Calculations on ordered In$_{0.5}$Al$_{0.5}$Se (space group No. 62) with DFT (PBEsol) yield a cell parameter a of 7.920 Å, a cell length b of 3.835 Å, a c of 13.83 Å, a ρ$_{calc}$ of 4.740 g/cm3 and a nearest-neighbor distance averaged over all atoms of 2.522 Å.

Calculations on ordered Sn$_{0.25}$Si$_{0.25}$Ge$_{0.5}$ (space group No. 160) ((0001)-plane biaxial strain: +3%) with DFT (PBEsol) yield a cell parameter a of 4.238 Å, a c of 19.99 Å, a ρ$_{calc}$ of 4.679 g/cm3, a nearest-neighbor distance averaged over all atoms of 2.486 Å, a shortest center-to-vertex distance in the Sn coordination polyhedron of 2.617 Å and a first-shell Sn bond distance (max.) of 2.653 Å.

Calculations on IrRh$_2$Ga$_3$ intermetallic (space group No. 123) with DFT (r2SCAN) yield a cell parameter a of 3.008 Å, a c of 9.044 Å, a ρ$_{calc}$ of 12.32 g/cm3 and a nearest-neighbor distance averaged over all atoms of 2.602 Å.

With r²SCAN+D3(BJ), we obtain for AgNCO (space group No. 63) a cell parameter a of 3.615 Å, a cell length b of 10.96 Å, a c of 5.841 Å, a ρ$_{calc}$ of 4.304 g/cm3 and a nearest-neighbor distance averaged over all atoms of 1.437 Å. Measurements on AgNCO (Cmcm) find a = 3.88, b = 10.752, c = 5.804 Å (crystal structure redetermination, on the paper's own axes) and a density of 4.107 g/cm³ (orthorhombic, single crystal, X-ray density, X-ray diffraction).

Calculations on the titanium niobium molybdenum carbide Ti$_4$NbMo$_3$C$_4$ (space group No. 160) with DFT (r2SCAN) yield a cell parameter a of 5.990 Å, a c of 14.95 Å, a ρ$_{calc}$ of 6.654 g/cm3 and a nearest-neighbor distance averaged over all atoms of 2.105 Å.

Calculations on silver (Ag) (space group No. 225) (-0.8% axial strain in the [111] direction) with DFT (r2SCAN) yield a cell parameter a of 4.101 Å, a ρ$_{calc}$ of 10.39 g/cm3, a nearest-neighbor distance averaged over all atoms of 2.889 Å, a shortest center-to-vertex distance in the Ag coordination polyhedron of 2.889 Å, a first-shell Ag bond distance (max.) of 2.910 Å and an average lateral strain of 0.260 %. Experimentally, Ag (fcc, Fm-3m) has a = 4.09 Å (in calcined multiphase oxide composite powder, XRD Rietveld refinement). Experimentally, unstrained Ag (Fm-3m) has a density of 10470 kg/m³ (298 K).

Calculations on Pb2HgO2Cl2 (space group C2/m) with DFT (r2SCAN) yield a cell parameter a of 11.84 Å, a cell length b of 3.928 Å, a c of 8.009 Å, a ρ$_{calc}$ of 7.651 g/cm3, a nearest-neighbor distance averaged over all atoms of 2.420 Å and a conventional-cell β of 123.2 deg.

With DFT (r2SCAN), we obtain for TiNb$_5$ intermetallic (space group No. 65) (at 7.5 gigapascals) a cell parameter a of 4.581 Å, a cell length b of 13.75 Å, a c of 3.258 Å, a ρ$_{calc}$ of 8.295 g/cm3, a nearest-neighbor distance averaged over all atoms of 2.790 Å and a shortest center-to-vertex distance in the Ti coordination polyhedron of 2.810 Å.

Calculations on TiNbRu$_2$ intermetallic (space group No. 225) with DFT (PBEsol) yield a cell parameter a of 6.187 Å, a ρ$_{calc}$ of 9.618 g/cm3 and a nearest-neighbor distance averaged over all atoms of 2.679 Å.

Calculations on wolframite-type magnesium molybdate with DFT (r2SCAN) yield a cell parameter a of 4.690 Å, a cell length b of 5.700 Å, a c of 4.885 Å, a ρ$_{calc}$ of 4.686 g/cm3, a nearest-neighbor distance averaged over all atoms of 1.855 Å and a conventional-cell β of 90.03 deg.

Calculations on Ru$_2$SrSiP (space group No. 107) with DFT (r2SCAN) yield a cell parameter a of 4.144 Å, a c of 10.49 Å, a ρ$_{calc}$ of 6.434 g/cm3, a nearest-neighbor distance averaged over all atoms of 2.524 Å and a mean bond length at the P site for 4-fold coordination of 2.321 Å.

Calculations on Ti$_2$In intermetallic (space group No. 63) ((001)-plane biaxial strain: -0.75%) with DFT (r2SCAN) yield a cell parameter a of 3.110 Å, a cell length b of 14.44 Å, a c of 4.858 Å, a ρ$_{calc}$ of 6.410 g/cm3, a nearest-neighbor distance averaged over all atoms of 2.793 Å and a shortest center-to-vertex distance in the In coordination polyhedron of 2.857 Å.

With hybrid DFT (HSE06), we obtain for the scandium indium aluminum oxide ScInAl$_2$O$_6$ (space group No. 164) (at 8 gigapascals) a cell parameter a of 3.200 Å, a c of 11.54 Å, a ρ$_{calc}$ of 5.026 g/cm3, a nearest-neighbor distance averaged over all atoms of 1.899 Å, a shortest center-to-vertex distance in the Al coordination polyhedron of 1.834 Å and a first-shell Al bond distance (max.) of 1.857 Å.

Calculations on Co4Rh (space group I4/m) with DFT (r2SCAN) yield a cell parameter a of 5.704 Å, a c of 3.581 Å, a ρ$_{calc}$ of 9.653 g/cm3, a nearest-neighbor distance averaged over all atoms of 2.505 Å and a mean bond length at the Rh site for 12-fold coordination of 2.554 Å.

Calculations on Ta3W4Mo (space group Pmm2) with DFT (r2SCAN) yield a cell parameter a of 5.132 Å, a cell length b of 5.158 Å, a c of 5.096 Å, a ρ$_{calc}$ of 16.92 g/cm3 and a nearest-neighbor distance averaged over all atoms of 2.625 Å.

With DFT (r2SCAN), we obtain for ordered SnS$_{0.4}$Se$_{0.2}$Te$_{0.4}$ (space group No. 12) a cell parameter a of 14.26 Å, a cell length b of 4.296 Å, a c of 10.49 Å, a ρ$_{calc}$ of 5.872 g/cm3, a nearest-neighbor distance averaged over all atoms of 2.951 Å and a conventional-cell β of 119.2 deg.

Calculations on β-silicon nitride (+1% axial strain in the [0001] direction) with DFT (r2SCAN) yield a cell parameter a of 7.592 Å, a c of 2.935 Å, a ρ$_{calc}$ of 3.180 g/cm3, a nearest-neighbor distance averaged over all atoms of 1.732 Å, a shortest center-to-vertex distance in the Si coordination polyhedron of 1.729 Å and a first-shell Si bond distance (max.) of 1.743 Å. Experimentally, unstrained Si3N4 (β, P63/m) has a = 7.606 Å and a density of 3.1 g/cm³ (ceramic, hot-pressed).

Calculations on dichlorodifluoromethane (CCl$_2$F$_2$) (space group No. 43) (at 3 gigapascals) with r²SCAN+D3(BJ) yield a cell parameter a of 9.533 Å, a cell length b of 13.86 Å, a c of 4.893 Å, a ρ$_{calc}$ of 2.484 g/cm3, a nearest-neighbor distance averaged over all atoms of 1.500 Å and a shortest center-to-vertex distance in the F coordination polyhedron of 1.335 Å. In the lab, CCl2F2 (Fdd2) shows a = 10.168, b = 14.964, c = 5.1 Å (1.5 K, powder neutron diffraction, on the paper's own axes).

With DFT (r2SCAN), we obtain for VCu intermetallic (space group No. 129) (at 16 gigapascals) a cell parameter a of 2.956 Å, a c of 5.314 Å, a ρ$_{calc}$ of 8.187 g/cm3, a nearest-neighbor distance averaged over all atoms of 2.441 Å and a mean bond length between the Cu site and its 14 nearest neighbours of 2.634 Å.

With DFT (r2SCAN), we obtain for SnGe (space group P-3m1) (-0.8% biaxial strain in the (0001) plane) a cell parameter a of 4.277 Å, a c of 7.236 Å, a ρ$_{calc}$ of 5.542 g/cm3, a nearest-neighbor distance averaged over all atoms of 2.616 Å, a shortest center-to-vertex distance in the Sn coordination polyhedron of 2.656 Å and a first-shell Sn bond distance (max.) of 2.742 Å.

Calculations on strontium digermanide (SrGe$_2$) (space group No. 141) with DFT (r2SCAN) yield a cell parameter a of 4.616 Å, a c of 14.35 Å, a ρ$_{calc}$ of 5.059 g/cm3 and a nearest-neighbor distance averaged over all atoms of 2.727 Å.

Calculations on the lanthanum copper sulfide LaCuS$_2$ (space group No. 156) (at 2 gigapascals) with DFT (r2SCAN) yield a cell parameter a of 4.062 Å, a c of 6.195 Å, a ρ$_{calc}$ of 5.001 g/cm3, a nearest-neighbor distance averaged over all atoms of 2.439 Å, a shortest center-to-vertex distance in the Cu coordination polyhedron of 2.267 Å and a first-shell Cu bond distance (max.) of 2.432 Å. When LaCuS2 (monoclinic, P21/c) at ambient pressure is measured, the density is 5.3 g/cm³ (single crystal, X-ray density).

With DFT (r2SCAN), we obtain for B33 TiNi ((001)-plane biaxial strain: -0.5%) a cell parameter a of 2.883 Å, a cell length b of 9.327 Å, a c of 4.002 Å, a ρ$_{calc}$ of 6.577 g/cm3, a nearest-neighbor distance averaged over all atoms of 2.524 Å and a shortest center-to-vertex distance in the Ni coordination polyhedron of 2.524 Å. Experimentally, unstrained TiNi (phase not stated) has a density of 6.5 g/cm³.

Calculations on the hafnium niobium tantalum germanide HfNbTa$_2$Ge$_2$ (space group No. 63) (at 10 gigapascals) with DFT (r2SCAN) yield a cell parameter a of 5.316 Å, a cell length b of 14.31 Å, a c of 5.318 Å, a ρ$_{calc}$ of 12.78 g/cm3, a nearest-neighbor distance averaged over all atoms of 2.662 Å and a shortest center-to-vertex distance in the Hf coordination polyhedron of 2.667 Å.